First-principles data

r2SCAN+D3(BJ) run on H2SeO4 (space group P212121) finished: cell volume per atom = 10.8 Å3/atom; vs lab value: volume = 11.54 Å³/atom (diffraction)
GFN1-xTB (tight binding) run on WMo3S4Se4 (space group Pm), -3% biaxial strain in the (001) plane (remark: doubtful: it relaxed to a cell whose proportions differ from the given one's by over 8%) finished: cell volume per atom = 17.6 Å3/atom